{"compound": "Ruddlesden–Popper Sr3Ti2O7", "method": "DFT-PBE", "theoretical max. energy gap near E_F [eV]": 1.903, "theoretical energy gap between occupied and unoccupied states [eV]": 1.903, "lab value": "band gap 3.2 eV (layered perovskite)"}
{"compound": "PtNiGeSi", "space_group": "P4mm", "method": "DFT-PBEsol", "B_0 [GPa]": 176}
{"compound": "In17RuP12As6", "space_group": "Cm", "method": "DFT-PBE", "theoretical energy gap between occupied and unoccupied states [eV]": 0.000}
{"compound": "HfRu", "system": "slab cut parallel to the (110) plane, approximately 11 Å thick, with Li on the outermost Hf sites", "method": "DFT-PBEsol", "average nearest-neighbor distance [Å]": 2.644}
{"compound": "Sr2HfSnO6", "space_group": "I4/m", "system": "(100) slab, film thickness 8.5 Å", "method": "DFT-PBEsol", "electron affinity [eV]": 3.53}
{"compound": "WMoSTe3", "space_group": "P3m1", "system": "neutral Te vacancy (site 3 of 3), 24-atom cell", "method": "DFT-PBE", "maximum spin magnetic moment on a single atom [μB]": 0.000}
{"compound": "In3Ga3AsSb5", "space_group": "Cm", "method": "LAK", "average electron effective mass [m_e]": 0.02}
{"compound": "ordered SrZr0.5Ti0.5O3", "space_group": "I4/m", "system": "neutral Zr antisite on the Sr site, relative to the pure elements, supercell of 40 atoms", "method": "MACE-MPA-0+D3(BJ) (machine-learned potential)", "E_f [eV]": 1.67}
{"compound": "Y3ScIn2N6", "space_group": "Pmmm", "system": "neutral N self-interstitial, simulation box of 24 atoms", "method": "DFT-r2SCAN", "displacement d_max of the most displaced host atom [Å]": 0.641}
{"compound": "ordered In0.5Ga0.5N", "space_group": "P3m1", "method": "DFT-PBE", "a-axis length [Å]": 3.398, "lattice parameter c [Å]": 5.562, "density [g cm⁻³]": 6.346, "average nearest-neighbor distance [Å]": 2.017, "average distance from Ga to its 4 nearest neighbors [Å]": 2.025}
{"compound": "orthorhombic barium indate", "system": "neutral vacant In site (4-fold site), simulation box of 36 atoms", "method": "DFT (LDA)", "remark": "doubtful: the moment doesn't fit the electron count, so bands are partly filled on this k-mesh", "net spin magnetic moment per cell [μB]": 2.852, "maximum spin magnetic moment on a single atom [μB]": 0.611}
{"compound": "BiCuSeO", "space_group": "P4/nmm", "system": "(100) surface, 3.9 Å film", "method": "DFT-r2SCAN", "E_surf [J m⁻²]": 0.44}
{"compound": "Ru2Ir", "system": "(0001) film, about 13 Å thick ({111} on the underlying cubic axes), with Co for the outermost Ru", "method": "DFT-PBEsol", "work function [eV]": 4.92}
{"compound": "HfTaNbC3", "space_group": "I4mm", "system": "Mo substituting for Nb, 1 in 5", "method": "DFT-PBE", "substitution energy [eV]": 1.43}
{"compound": "TiSnSe4", "space_group": "C2/m", "method": "DFT (LDA)", "cell volume per atom [Å^3/atom]": 23.1}
{"compound": "zirconium dioxide", "system": "slab cut parallel to the (100) plane, approximately 9 Å thick, with Sn on the outermost Zr sites", "method": "BLYP", "theoretical min. direct gap [eV]": 0.819}
{"compound": "In4Ga2TeSe5", "system": "two-dimensional (2D) nanosheet", "method": "DFT-PBE", "ionisation energy [eV]": 5.52}
{"compound": "MnPdGe", "space_group": "P-62m", "method": "DFT-PBE", "electronic density of states near the Fermi level (within about 0.4 eV) [states/eV per atom]": 0.410, "DOS spin polarization near E_F [%]": -40.47, "maximum spin magnetic moment on a single atom [μB]": 3.203}
{"compound": "GaAl2BN4", "space_group": "Aem2", "system": "neutral N interstitial, 32-atom cell", "method": "PBEsol+D3", "net spin magnetic moment per cell [μB]": 1, "maximum spin magnetic moment on a single atom [μB]": 0.249}
{"compound": "Pb3Sn3S5Se", "space_group": "Cm", "system": "Li-on-Sn substitution (next to 4 S and 2 Se), doped with 11.1% lithium", "method": "DFT-r2SCAN", "a-axis length [Å]": 13.87, "unit-cell parameter b [Å]": 4.174, "lattice parameter c [Å]": 11.92, "⟨d⟩ from the doped site to its 6 NNs [Å]": 2.906, "relative change in mean atomic volume [%]": -5.245}
{"compound": "B2AsSb", "space_group": "R3m", "system": "Sn substituting for Sb, 1 in 7", "method": "DFT-PBE", "a-axis length [Å]": 3.567, "lattice parameter c [Å]": 17.63, "⟨d⟩ from the doped site to its 4 NNs [Å]": 2.251, "relative change in mean atomic volume [%]": -0.144}
{"compound": "TiNbB2", "space_group": "Pmn21", "system": "(100) slab, film thickness 9.3 Å", "method": "PW91", "electronic density of states near the Fermi level (within about 0.2 eV) [states/eV per atom]": 0.538}
{"compound": "In4B4N4As3P", "space_group": "P3m1", "method": "DFT (LDA)", "remark": "doubtful: it includes the strain energy of another functional's geometry", "E_f [eV per atom]": -0.22}
{"compound": "BaZrTe6", "space_group": "Amm2", "system": "neutral Zr self-interstitial, simulation box of 32 atoms", "method": "PBE+D3(BJ)", "displacement d_max of the most displaced host atom [Å]": 2.453}
{"compound": "HfPtSe2Te2", "space_group": "Pm", "method": "DFT (LDA)", "remark": "doubtful: it includes the strain energy of another functional's geometry", "E_f [eV per atom]": -0.66}
{"compound": "NaCd2Ga", "space_group": "F-43m", "method": "r2SCAN+D4", "E_f [eV per atom]": -0.01}
{"compound": "rock-salt rubidium chloride", "system": "neutral Cl self-interstitial, simulation box of 32 atoms", "method": "AM05", "maximum spin magnetic moment on a single atom [μB]": 0.404}
{"compound": "MoAlB MAB phase", "system": "(001) slab, film thickness 7.7 Å", "method": "WC", "remark": "doubtful: it includes the strain energy of another functional's geometry", "E_surf [J m⁻²]": 3.00}
{"compound": "Mg2Y Laves phase", "system": "neutral Y antisite on the Mg site (site 1 of 2), 36-atom supercell, Y-rich conditions", "method": "MACE-MPA-0 (machine-learned potential)", "E_f [eV]": 0.31}
{"compound": "stishovite (silica)", "system": "(100) slab, film thickness 10.5 Å", "method": "DFT-r2SCAN", "theoretical VBM–CBM gap [eV]": 5.57, "lab value": "bulk SiO2 (P42/mnm): optical gap 8.75 eV (single crystal, 290 K, optical absorption threshold)"}
{"compound": "NaCl-type indium phosphide", "method": "DFT-PBE", "cell volume per atom [Å^3/atom]": 21.2, "lab value": "InP (F-43m): volume 25.03 Å³/atom (diffraction)"}
{"compound": "ordered Cd0.5Mg0.5Te", "space_group": "P3m1", "system": "(11-20) slab, film thickness 4.6 Å", "method": "DFT-PBEsol", "E_surf [J m⁻²]": 0.27}